InNiSc₂ in P4/mmm by hybrid DFT (HSE06) (remark: doubtful: it includes the strain energy of another functional's geometry) -> enthalpy of formation -0.5 eV/atom
Mg₂RhSr(112̄0) surface in R3m, thickness t = 4.6 Å by r²SCAN+SOC (remark: doubtful: it includes the strain energy of another functional's geometry) -> surface formation energy 0.6 J/m2
MnFe2Ni in R-3m, (11-20) surface, 7.3 Å film by DFT (r2SCAN) -> density of states within about 0.2 eV of the Fermi energy 0.760 states/eV per atom, spin polarization near the Fermi level -56.69 %, max. atomic spin moment ms 4.161 μB
Mo₂NbTaW₄ in P4̄m2, substitutional zirconium impurity at the tungsten site (ZrW) (site 1 of 3), 6.25% Zr substitution by DFT-PBEsol -> density of states within about 0.4 eV of the Fermi energy 0.498 states/eV per atom
Ba3Al2GeSi in Imm2, (100) surface, 10.7 Å film by HISS -> vacuum work function 3.1 eV
MnRh₂Zr in P4/mmm by DFT (r2SCAN) (remark: not the ground state) -> lattice parameter along the a axis 4.313 Å, c lattice constant 3.395 Å
Ba3CaRu2O9 in P63/mmc, neutral Ru interstitial, 30-atom cell, from the pure elements by r²SCAN+rVV10 (remark: not the ground state) -> energy of formation 3.4 eV
BaF₄Mg in Cmc2₁ by hybrid DFT (HSE06) -> calculated minimum direct band gap 9.229 eV; vs measured: optical gap 9.5 eV (absorption onset from transmission and excitation spectra)
perovskite O₃RuY by DFT (r2SCAN) -> enthalpy of formation -2.4 eV/atom
Cu₂GeP₂SiZr₂ in P4̄m2, neutral germanium antisite on the silicon site (GeSi), calculated in a cell of 32 atoms by DFT (r2SCAN) -> density of states within about 0.4 eV of the Fermi energy 0.148 states/eV per atom
AuCuS₃Se(001) surface in P2₁/m, thickness t = 7.6 Å by HSE03+SOC -> calculated bandgap energy 1.3 eV
Ca2ScMoO6 in C2/m, N substituting for O (4-fold site), 8.33% N by hybrid DFT (HSE06) -> cell spin magnetic moment 1 μB, max. atomic spin moment ms 0.799 μB